Q: What does r2SCAN+rVV10 give for a (131) slab of Tb3As2S (C2/m)?
A: The E_vac − EF is 3.1 eV.

Q: What does DFT (r2SCAN) give for Lu3NiGa5 (P-62m)?
A: The cell volume per atom is 18 A^3/atom.

Task: estimate the strained cells' stresses (r2SCAN+rVV10) result for NaTl3Te2 (C2/m).
Answer: longitudinal elastic constant cl (input to AMSET) 18 GPa

Task: estimate the DFT (r2SCAN) result for a (201) slab of YPd2Ge (Pnma).
Answer: surface energy σ 1.3 J/m²

Task: estimate the DFT (r2SCAN) result for a (100) slab of Y3Au4Ga7 (Immm).
Answer: surface energy σ 1.1 J/m²

Task: estimate the an optimally tuned hybrid (PBE-based) result for CuInSnS4 thiospinel (Imma).
Answer: optimally tuned short-range exact-exchange fraction 22.0 % and Wannier spread Ω of the orbital used for tuning 2.53 Å²

Task: estimate the hybrid DFT (HSE06) result for BaHgSnS4 (Ama2).
Answer: cell volume per atom 29 A^3/atom
Experiment gives BaHgSnS4 (Pnn2) a volume of 27.66 Å³/atom (diffraction).

Task: estimate the DFT (r2SCAN) result for CsAuO2 (Cmcm).
Answer: calculated direct gap Eg^dir 2.22 eV

Q: What does r2SCAN+U give for Li4Ni3Ti3Sb2O16 (Cm)?
A: The density ρ is 4.83 g cm⁻³ and the energy above the convex hull of competing phases is 24 meV atom⁻¹.

Q: What does hybrid DFT (HSE06) give for Hg2SnSiAs4 (I-4)?
A: The cell volume per atom is 26 A^3/atom.

Task: estimate the r2SCAN+rVV10 result for In3AsS2 (Pmn2_1).
Answer: cell volume per atom 28 A^3/atom

Task: estimate the r2SCAN, harmonic result for SnGe2O6 (C2/c).
Answer: r2SCAN frequency of the lowest optical mode at Γ (negative values denote imaginary frequencies) 73 1/cm, highest q = 0 phonon frequency from the analytic part of the r2SCAN dynamical matrix 983 1/cm, ω_min at cell-doubling q-points (r2SCAN, negative if imaginary) 21 1/cm, max. imag. phonon freq. (r2SCAN, listed as negative, 0 if none) 0 1/cm, highest phonon frequency calculated with r2SCAN 1005 1/cm and average phonon frequency (r2SCAN) 411 1/cm

Task: estimate the DD-r2SCANH with spin-orbit coupling result for monoclinic wolframite scandium niobate.
Answer: difference between the lowest direct and fundamental band gaps (E_dir − Eg) in DD-r2SCANH 0.07 eV

Task: estimate the DFT (r2SCAN) result for KZnAs (P-6m2).
Answer: net magnetic moment μ 0.0 μB/atom

Task: estimate the hybrid DFT (HSE06) result for apatite-type Sr5(AsO4)3F.
Answer: calculated direct gap Eg^dir 6.13 eV

Q: What does AMSET, without screening, in r2SCAN with spin-orbit coupling give for Sr3In2P4 (Pnnm) (temperature: 600, carriers: holes, doping: 19)?
A: The p-type carrier mobility at 600 K computed with AMSET is 15 cm2/V·s, the AMSET thermopower at 600 K for 10¹⁹ cm⁻³ hole doping is 354 uV/K and the maximum p-type power factor at 600 K from AMSET is 5.4 μW/(cm K²).